According to r²SCAN+rVV10, BiBa3O5 [Pmn2_1] has a shear modulus of 30 GPa and a Young's modulus of 78 GPa.

According to DFT-r2SCAN, the (110) surface plane of Cs8N21OH [Pmm2] has a surface energy of 0.1 J/m².

According to r²SCAN+U, Lu7CdW4O24 [P1] has a net moment of 0.0 μB per atom.

According to DFT-r2SCAN, the (100) surface plane of GaInSb2 [Pna2_1] has a surface energy of 0.4 J/m².

At the DFT-PBEsol level, La5Se5S2 [C2/m] shows an energy of formation of -2.1 eV per atom.

According to DFT-r2SCAN, enargite-type Cu3PSe4 has an electronic permittivity by r2SCAN of 12.42.

According to DFT-r2SCAN, TiSc3C2 [R-3m] has a shear modulus of 59 GPa and a Young's modulus of 147 GPa.

According to DFT-HSE06, LiNbO3-type ZnPbO3 has a net moment of 0.0 μB per atom.

At the DFT-r2SCAN level, Ga4Au7Ni12 [C2/m] (remark: the magnetic order is undecided) shows a net moment of 0.2 μB per atom.

According to the study of a defect (r²SCAN+rVV10, against HSE06's band edges), a Sb substitutional on Te in Si4Te5Se3 [P2_1/c] has a defect's formation energy in mid-gap, under the growth that favours it of 1.56 eV.

According to r²SCAN+rVV10, Zn3OF4 [P-4m2] has a net moment of 0.0 μB per atom.

At the DFT-r2SCAN level, the (11-22) surface of LaSiAsO6 [P312] shows a surface energy of 1.1 J/m².

At the the study of a defect in DD-RSH-CAM (with r²SCAN's lattice and size correction) level, the N vacancy in orthorhombic BeSiN2 shows an anion vacancy's donor level below the conduction-band bottom, by DD-RSH-CAM of 2.25 eV, a defect's acceptor level by DD-RSH-CAM, above the valence-band top of 5.65 eV and a defect's deepest level by DD-RSH-CAM, from the nearer band edge of 2.25 eV.

At the DFT-r2SCAN level, the (11-23) surface plane of Pd3B2 [R-3c] shows a work function of 5.2 eV.

At the DFT-r2SCAN level, InLa3B [Pm-3m] shows a density of 5.89 g/cm³, an energy above competing phases of 196 meV/atom, a cohesive energy of 4.35 eV/atom and a states at Fermi level of 1.05 per eV per atom.

According to r²SCAN+U, Al7Fe4CsO17 [P6_3/mmc] has a density of 4.04 g/cm³ and an energy above competing phases of 14 meV/atom.

According to DFT-r2SCAN, interstitial H in Fe7Al [I4/mmm] has a binding energy of one added H atom of -0.13 eV, a volume that one added H atom takes up of 3.1 Å³, a change of the cell's net moment with one H atom added of -0.01 μB and a net moment lost on adding one H atom of 0.01 μB.

At the r²SCAN+rVV10 level, the (100) surface plane of La27As22Te7 [C2/m] shows a work function of 5.5 eV.

At the DFT-HSE06 level, Tb2Ge2O7 [C2/m] (remark: 4f levels left out) shows a calculated band gap of 5.8 eV.

At the DFT-HSE06 level, NbRb3O4 [P2_13] shows a calculated band gap of 5.1 eV.

According to DFT-HSE06, VHgAgO4 [Pnma] has a calculated least direct gap of 3.24 eV and a calculated band gap with spin-orbit coupling of 3.12 eV.

At the HSE06+D3 level, Re8AgTe8Se8Cl31 [P1] shows an energy of formation of -0.6 eV per atom.

At the DFT-r2SCAN level, TcMo16Zn6LiO56 [P1] shows a density of 3.48 g/cm³, an energy above competing phases of 79 meV/atom and a cohesive energy of 5.28 eV/atom.

According to r²SCAN+rVV10, Ho7FeI12 [R-3] (remark: 4f moments left out; the magnetic order is undecided) has a net moment of 0.1 μB per atom.

According to r²SCAN+rVV10, TaRbN2 [P4/nmm] has a density of 6.90 g/cm³ and a cohesive energy of 5.71 eV/atom.

According to r²SCAN+rVV10, cubic BAs [F-43m] has a bulk modulus of 143 GPa. Experimentally, it has a bulk modulus of 148 GPa (zinc blende).

At the DFT-r2SCAN level, SrHfAs2O8 [C2/m] shows a bulk modulus of 58 GPa.

At the DFT-HSE06 level, TlInSeS [R3m] shows a calculated least direct gap of 1.46 eV and a calculated band gap with spin-orbit coupling of 0.73 eV.

At the r²SCAN+U level, TaNaO3 [R-3c] shows a net moment of 0.0 μB per atom.

According to r²SCAN+U (on a learned potential's structures, which DFT didn't relax again where its forces were small, with any size correction from that potential's own relaxations), MnF2 [Pca2_1] (ion: F, by: vacancy, directions: 1) (remark: here with no correction for the supercell's size) has a migration barrier for F by vacancies along the easiest path of 0.23 eV.

At the DFT-r2SCAN level, ZnTi2N MAX phase shows a volume of 13 Å³ per atom.

At the DFT-r2SCAN level, Sr2CuInO4 [P21/c] shows a volume of 16 Å³ per atom.